Calculated properties

- ordered In1.5Al0.5BN3 (#38): rev-vdW-DF2 theoretical density 4.877 g/cm^3, mean distance to the closest neighbouring atom 1.714 Å, length of lattice vector a 6.295 Å, b lattice parameter 2.993 Å, lattice parameter c 17.25 Å, mean distance d_avg of the 3 nearest atoms from the In site 2.031 Å
- perovskite cadmium titanate (#62): PBEsol theoretical density 6.324 g/cm^3, mean distance to the closest neighbouring atom 2.021 Å, length of lattice vector a 5.420 Å, b lattice parameter 7.618 Å, lattice parameter c 5.298 Å, minimum distance from Cd to any other atom 2.249 Å [lab value: density 6.5 g/cm³ (orthorhombic, 298 K), a = 5.421, b = 7.618, c = 5.305 Å (X-ray diffraction, on the paper's own axes)]
- Al2Co (#139): PBE theoretical density 4.847 g/cm^3, mean distance to the closest neighbouring atom 2.506 Å, length of lattice vector a 3.044 Å, lattice parameter c 8.348 Å, mean distance d_avg of the 12 nearest atoms from the Co site 2.660 Å
- IrRhAl2 (#123): PBEsol theoretical density 10.93 g/cm^3, mean distance to the closest neighbouring atom 2.582 Å, length of lattice vector a 4.221 Å, lattice parameter c 2.975 Å, mean distance d_avg of the 8 nearest atoms from the Ir site 2.582 Å
- YInGa2Al2Sb6 (Cm): PBEsol theoretical density 4.941 g/cm^3, mean distance to the closest neighbouring atom 2.690 Å, length of lattice vector a 16.66 Å, b lattice parameter 4.444 Å, lattice parameter c 10.73 Å, ∠(a, c) of the conventional cell 107.4 deg
- HfZr2Nb2N5 (#107): PBEsol theoretical density 9.162 g/cm^3, mean distance to the closest neighbouring atom 2.215 Å, length of lattice vector a 3.159 Å, lattice parameter c 22.41 Å, mean distance d_avg of the 6 nearest atoms from the Zr site 2.239 Å
- ordered CdS0.5Se0.5 (#156): PBEsol theoretical density 5.252 g/cm^3, mean distance to the closest neighbouring atom 2.557 Å, length of lattice vector a 4.219 Å, lattice parameter c 6.890 Å, mean distance d_avg of the 4 nearest atoms from the Cd site 2.585 Å
- LiSbS3 (R3c): PBE theoretical density 3.612 g/cm^3, mean distance to the closest neighbouring atom 2.505 Å, length of lattice vector a 6.440 Å, lattice parameter c 17.27 Å, mean distance d_avg of the 3 nearest atoms from the Sb site 2.493 Å
- ordered Hf0.5Zr0.5Se2 (#11): PBEsol theoretical density 6.102 g/cm^3, mean distance to the closest neighbouring atom 2.582 Å, length of lattice vector a 7.445 Å, b lattice parameter 5.300 Å, lattice parameter c 8.077 Å, ∠(a, c) of the conventional cell 90.16 deg
- MgZrOs2C4 (#99): PBE theoretical density 9.197 g/cm^3, mean distance to the closest neighbouring atom 1.776 Å, length of lattice vector a 3.671 Å, lattice parameter c 7.290 Å, mean first-shell distance at the Zr site 2.099 Å
- simple cubic bismuth: PBEsol theoretical density 10.37 g/cm^3, mean distance to the closest neighbouring atom 3.223 Å, length of lattice vector a 3.223 Å, mean distance d_avg of the 6 nearest atoms from the Bi site 3.223 Å [lab value: Bi (phase not stated): density 9.8 g/cm³ (solid phase)]
- Sb5As3 (Cm): PBE theoretical density 6.020 g/cm^3, mean distance to the closest neighbouring atom 2.712 Å, length of lattice vector a 9.094 Å, b lattice parameter 8.316 Å, lattice parameter c 6.118 Å, ∠(a, c) of the conventional cell 96.38 deg
- GePb9 (R3m): LDA theoretical density 8.477 g/cm^3, mean distance to the closest neighbouring atom 2.881 Å, length of lattice vector a 4.750 Å, lattice parameter c 58.26 Å, mean distance d_avg of the 4 nearest atoms from the Pb site 2.926 Å
- LiAuSb (#129): r2SCAN theoretical density 8.039 g/cm^3, mean distance to the closest neighbouring atom 2.791 Å
- Ag3CuAl8 (C222): r2SCAN theoretical density 5.016 g/cm^3, mean distance to the closest neighbouring atom 2.609 Å, length of lattice vector a 5.169 Å, b lattice parameter 8.789 Å, lattice parameter c 8.788 Å, mean first-shell distance at the Al site 2.964 Å
- cubic perovskite KMnF3 (Pm-3m), +2% biaxial strain in the (001) plane: PBEsol theoretical density 3.340 g/cm^3, mean distance to the closest neighbouring atom 2.272 Å, minimum distance from K to its nearest neighbors 2.968 Å, largest K–ligand distance in the first coordination shell 3.017 Å, strain perpendicular to the (001) plane -1.337 % [lab value: unstrained KMnF3 (perovskite, Pm-3m): density 3.42 g/cm³]
- rock-salt niobium carbide (#225): PBEsol theoretical density 7.911 g/cm^3, mean distance to the closest neighbouring atom 2.225 Å, length of lattice vector a 4.449 Å, mean distance d_avg of the 6 nearest atoms from the Nb site 2.225 Å [lab value: density 7780 kg/m³, or 7.78 g/cm³ (298 K), a = 4.47 Å (fcc, 298 K)]
- tetragonal LaOCl (P4/nmm): PBE theoretical density 5.307 g/cm^3, mean distance to the closest neighbouring atom 2.661 Å, length of lattice vector a 4.129 Å, lattice parameter c 6.985 Å, mean distance d_avg of the 4 nearest atoms from the La site 2.394 Å [lab value: density 5.41 g/cm³, a = 4.12, c = 6.882 Å (298 K, X-ray powder diffraction)]
- CaZnAsI (#156): PBE+D3(BJ) theoretical density 4.071 g/cm^3, mean distance to the closest neighbouring atom 2.693 Å, length of lattice vector a 4.263 Å, lattice parameter c 7.964 Å, mean first-shell distance at the Ca site 2.783 Å
- tungsten phosphide (#186): PBEsol theoretical density 11.26 g/cm^3, mean distance to the closest neighbouring atom 2.388 Å, length of lattice vector a 2.998 Å, lattice parameter c 8.142 Å, mean distance d_avg of the 4 nearest atoms from the P site 2.397 Å [lab value: WP (MnP-type, Pnma): density 12.3 g/cm³]
- ordered Sn0.5Ge0.5O (#166): PBE theoretical density 6.191 g/cm^3, mean distance to the closest neighbouring atom 2.434 Å, length of lattice vector a 3.467 Å, lattice parameter c 17.26 Å, mean distance d_avg of the 6 nearest atoms from the O site 2.467 Å
- MgZn3O4 (Pm): r2SCAN theoretical density 4.981 g/cm^3, mean distance to the closest neighbouring atom 1.969 Å
- GeSi3O8 (Pmmm): PBEsol theoretical density 4.776 g/cm^3, mean distance to the closest neighbouring atom 1.786 Å
- CuGa5S8 (P-42m): PBEsol theoretical density 3.889 g/cm^3, length of lattice vector a 5.193 Å, lattice parameter c 10.59 Å
- PdIrAl4 (P4/mmm): PBE theoretical density 6.418 g/cm^3, mean distance to the closest neighbouring atom 2.568 Å, length of lattice vector a 4.328 Å, lattice parameter c 5.617 Å, mean distance d_avg of the 8 nearest atoms from the Ir site 2.563 Å
- Zr2Si3C5 (#160): PBE theoretical density 4.230 g/cm^3, mean distance to the closest neighbouring atom 1.970 Å, length of lattice vector a 3.282 Å, lattice parameter c 41.24 Å, mean distance d_avg of the 4 nearest atoms from the Zr site 2.140 Å
- TaTiN2 (#187): PBE theoretical density 10.21 g/cm^3, mean distance to the closest neighbouring atom 2.193 Å
- HfZr2S6 (P-3m1): PBEsol theoretical density 5.566 g/cm^3, mean distance to the closest neighbouring atom 2.531 Å, length of lattice vector a 4.691 Å, lattice parameter c 8.661 Å, mean distance d_avg of the 4 nearest atoms from the S site 2.682 Å
- InScO3 (#156): PBEsol theoretical density 5.892 g/cm^3, mean distance to the closest neighbouring atom 2.115 Å, length of lattice vector a 3.371 Å, lattice parameter c 5.950 Å, mean distance d_avg of the 7 nearest atoms from the In site 2.298 Å
- Ag2AuAsCl6 (#225): PBEsol theoretical density 4.784 g/cm^3, mean distance to the closest neighbouring atom 2.658 Å, length of lattice vector a 9.907 Å, mean distance d_avg of the 12 nearest atoms from the Ag site 3.503 Å
- TaVS5 (#107): PBEsol theoretical density 3.009 g/cm^3, mean distance to the closest neighbouring atom 2.210 Å, length of lattice vector a 6.249 Å, lattice parameter c 11.08 Å, mean distance d_avg of the 2 nearest atoms from the S site 2.266 Å
- YGaBN3 (Cm): PBEsol theoretical density 5.365 g/cm^3, mean distance to the closest neighbouring atom 1.758 Å, length of lattice vector a 10.36 Å, b lattice parameter 3.122 Å, lattice parameter c 4.446 Å, ∠(a, c) of the conventional cell 114.4 deg